First-principles data

Crystal, Symmetry, Case, Theory, Result, experiment
MoFePt2, I4/mmm, -, r2SCAN, bulk modulus 244 GPa, -
GeSi₂O₂, C2, -, r2SCAN, computed band gap 1.45 eV, -
Mg2ZrO4, P2/c, -, r2SCAN, density 4.08 g/cm³; energy above competing phases 142 meV/atom; cohesive energy 6.09 eV/atom, -
GeSb₂Se₆, C2/m, -, r²SCAN+rVV10, density 5.67 g/cm³; energy above competing phases 92 meV/atom; cohesive energy 3.04 eV/atom; states at Fermi level 0.05 per eV per atom, -
Sn₂SiTe₆, P6₃/mcm, -, r²SCAN+rVV10, formation energy -0.03 eV/atom, -
ZrTa₃Fe₇Co, P3m1, -, r2SCAN, formation energy -0.10 eV/atom, -
Sr₃La₂Sb₄, P2₁2₁2₁, -, r2SCAN, magnetic moment 0.00 μB/atom, -
TaTcO₄, I4₁md, (310)-oriented surface, r2SCAN, surface energy 1.46 J/m2, -
triiron tetraselenide, C2/m, -, r2SCAN, largest atomic moment 3.27 μB; magnetisation 0.00 T; size of the spin polarisation at Fermi level 0.00 %; lead of parallel spins over the best other order -162 meV per magnetic atom, "ordered moment 2.27 μB (monoclinic Cr3S4 type, powder, for Fe, 4.2 K, neutron diffraction), saturation magnetisation 0.101 T (monoclinic, NiAs type with ordered vacancies, single crystal, 90 K, torque)"
CrTc₂O₂F₇, C2/c, -, r²SCAN+U, computed band gap 1.12 eV, -
Ba4O3, R-3m, -, r2SCAN, magnetic moment 0.00 μB/atom, -
Cu₃O₄, P1̄, -, r²SCAN+rVV10, magnetic moment 0.00 μB/atom, -
CoNi₂B₃, Cmcm, -, r2SCAN, largest atomic moment 0.37 μB; magnetisation 0.00 T; size of the spin polarisation at Fermi level 0.00 %; lead of parallel spins over the best other order -4 meV per magnetic atom, -
CaFeIn₃O₄, Cm, -, r2SCAN, formation energy -1.70 eV/atom, -
MgFe₄P₂, Pnnm, -, r2SCAN, formation energy -0.29 eV/atom, -
CrAsS, Pmn2₁, -, r2SCAN, density 4.92 g/cm³; cohesive energy 3.69 eV/atom, -
Mo₃N₄, P4/mmm, -, r2SCAN, volume 11.0 Å³/atom, -
AgSi3As5, P21/c, -, r²SCAN+rVV10, volume 22.4 Å³/atom, -
Fe₃N₃H₂, P1, -, r2SCAN, volume 10.2 Å³/atom, -
Ag₃O, P3̄m1, -, r2SCAN, volume 14.9 Å³/atom, Ag3O (P-31m): volume 15.16 Å³/atom (diffraction)
Mn₃Ti₅N₅, P4/mmm, -, r2SCAN, magnetic moment 0.00 μB/atom, -
Zr₂Zn₂In, P4/mbm, spin polarization neglected, r2SCAN, density 7.45 g/cm³; cohesive energy 3.73 eV/atom; states at Fermi level 0.539 per eV per atom, -
aluminium nitride, R3̄m, -, r2SCAN, density 2.94 g/cm³; energy above competing phases 1074 meV/atom; cohesive energy 4.75 eV/atom, "AlN (P63mc): cohesive energy 5.76 eV per atom (heats of formation); AlN (wurtzite, P63mc): density 3.3 g/cm³ (298 K)"
CrNi₂Ir, P4₂/mmc, -, r2SCAN, formation energy -0.10 eV/atom, -
BiAlO₄, I4₁md, -, r2SCAN, magnetic moment 0.00 μB/atom, -
Li₆Cu₅AuAs₂OCl₂, P4/mmm, spin polarization neglected, r2SCAN, density 5.45 g/cm³; cohesive energy 3.53 eV/atom; states at Fermi level 0.197 per eV per atom, -
Ba₅CAs₂, P2₁, -, r2SCAN, formation energy -0.83 eV/atom, -
Bi₂TeSe₆, P1̄, -, r²SCAN+rVV10, density 6.39 g/cm³; energy above competing phases 30 meV/atom; cohesive energy 2.86 eV/atom; states at Fermi level 0.02 per eV per atom, -
Ba₂Zn₄Mn₂As₂Te₅, I4̄m2, -, HSE06, magnetic moment 0.00 μB/atom, -
Cs3TlSc2Te6, C2/c, (010) surface, r2SCAN, surface energy 0.08 J/m2, -
TiW₃N₄, C2, -, r2SCAN, shear modulus 228 GPa; Young's modulus 569 GPa, -
CaAg₄MgO₄, P3̄m1, -, r2SCAN, density 7.07 g/cm³; energy above competing phases 112 meV/atom; cohesive energy 3.89 eV/atom; states at Fermi level 0.31 per eV per atom, -